{"compound": "CdMn2TiO6", "space_group": "R3", "method": "PBEsol+DMFT", "maximum long-time d-shell magnetic moment in the paramagnetic phase [μ_B]": 4.786, "maximum short-time (τ = 0) d-shell moment [μ_B]": 4.809}
{"compound": "zinc-blende AlAs", "system": "+2.4% shear deformation between [001] and [110]", "method": "WC", "total energy per atom referenced to zero strain [meV per atom]": 2.111, "shear stress τ [GPa]": 1.230}
{"compound": "MoAl4", "space_group": "R-3m", "method": "hybrid DFT (HSE06)", "remark": "without LO-TO splitting", "highest Γ-point phonon frequency [cm⁻¹]": 335}
{"compound": "Y2PdAg", "space_group": "P4/mmm", "system": "(110) biaxial strain, ε = +2%", "method": "optB88-vdW", "remark": "doubtful", "average Fermi velocity [10⁵ m/s]": 4.575, "total energy per atom referenced to zero strain [meV per atom]": 6.076}
{"compound": "VRuPdAu", "space_group": "Pmmm", "method": "DFT (PBEsol)", "lowest optical phonon frequency at Γ (imaginary shown as negative) [cm⁻¹]": -56.55}
{"compound": "In4Al2AsP5", "space_group": "P3m1", "method": "DFT (r2SCAN)", "volume [Å³ per atom]": 24}
{"compound": "Al5PAs2Sb2", "space_group": "Imm2", "method": "hybrid DFT (HSE06)", "remark": "without LO-TO splitting", "highest Γ-point phonon frequency [cm⁻¹]": 414}
{"compound": "MgNi2Ga", "space_group": "P6_3/mmc", "method": "hybrid DFT (HSE06)", "calculated band gap [eV]": 0.0}
{"compound": "CsBrF6", "space_group": "R-3m", "system": "(11-20) biaxial strain, ε = +1.5%", "method": "hybrid DFT (HSE06)", "remark": "without LO-TO splitting", "highest Γ-point phonon frequency [cm⁻¹]": 591, "measured": "unstrained CsBrF6 (R-3): highest zone-centre phonon = 562 cm⁻¹ (powder, Raman)"}
{"compound": "Li2YAlSeS3", "space_group": "Pm", "method": "PET-OMat-S+D3(BJ) (machine-learned potential)", "remark": "without LO-TO splitting", "highest Γ-point phonon frequency [cm⁻¹]": 382}
{"compound": "CsLaSeTe", "space_group": "R3m", "method": "WC", "calculated band gap [eV]": 1.7}
{"compound": "Ru2Cu", "space_group": "I4/mmm", "method": "DFT (PBEsol)", "density of electronic states g(E) within roughly 0.2 eV on either side of the Fermi level [states/eV per atom]": 0.732, "average Fermi velocity [10⁵ m/s]": 5.075, "direction-averaged ω_p [eV]": 6.569, "bare in-plane plasma frequency ω_p,ab [eV]": 7.182, "c-axis unscreened plasma energy [eV]": 5.131, "direction-averaged ρλ [10⁻¹⁶ Ω m²]": 6.699}
{"compound": "ordered Sn0.125Ge0.25Si0.625", "space_group": "R3m", "method": "SCAN+rVV10", "remark": "doubtful: it includes the strain energy of another functional's geometry", "enthalpy of formation [eV/atom]": 0.1}
{"compound": "CuAt", "space_group": "F-43m", "method": "DFT (r2SCAN)", "remark": "without LO-TO splitting", "highest Γ-point phonon frequency [cm⁻¹]": 117}
{"compound": "MgNb2Ni3", "space_group": "P4/mmm", "method": "hybrid DFT (HSE06)", "density of electronic states g(E) within roughly 0.2 eV on either side of the Fermi level [states/eV per atom]": 0.459}
{"compound": "Sr2SiO4", "space_group": "I4/mmm", "method": "rigid-ion Morse (force field)", "compression modulus [GPa]": 132}
{"compound": "Ba2MnZn2As2O2", "space_group": "I4/mmm", "system": "+1% (001) biaxial strain, out-of-plane dimension fixed", "method": "hybrid DFT (HSE06)", "calculated band gap [eV]": 0.0}
{"compound": "GaAl2P3", "space_group": "P3m1", "system": "+2% uniaxial deformation along [0001]", "method": "rSCAN", "total energy per atom referenced to zero strain [meV per atom]": 4.062, "tension-positive uniaxial stress [GPa]": 3.241}
{"compound": "AuAlTe2", "space_group": "R-3m", "method": "AM05", "volume [Å³ per atom]": 30}
{"compound": "3R-TaS2", "space_group": "R3m", "system": "-3% uniaxial strain along [0001]", "method": "optPBE-vdW", "lowest optical phonon frequency at Γ (imaginary shown as negative) [cm⁻¹]": 220.6}
{"compound": "La2InSi", "space_group": "Fm-3m", "method": "DFT (r2SCAN)", "theoretical density [g/cm^3]": 6.165, "average nearest-neighbor distance ⟨d_NN⟩ [angstrom]": 3.326, "lattice parameter along the a axis [angstrom]": 7.682, "mean distance between the silicon site and the 8 closest atoms [angstrom]": 3.326}
{"compound": "InBN2", "space_group": "P-4m2", "method": "DFT (PBEsol)", "compression modulus [GPa]": 220}
{"compound": "ordered Mg3Al0.5In0.5", "space_group": "P4/mmm", "method": "DFT (PBEsol)", "compression modulus [GPa]": 45}
{"compound": "InGaB2As3Sb", "space_group": "Cm", "method": "DFT-LDA", "enthalpy of formation [eV/atom]": 0.1}